- TaO2F (Cc): r2SCAN meta-GGA static relative permittivity 44.0 [expt.: TaO2F (alloy, Pm-3m): static permittivity = 60 (film, impedance analyser)]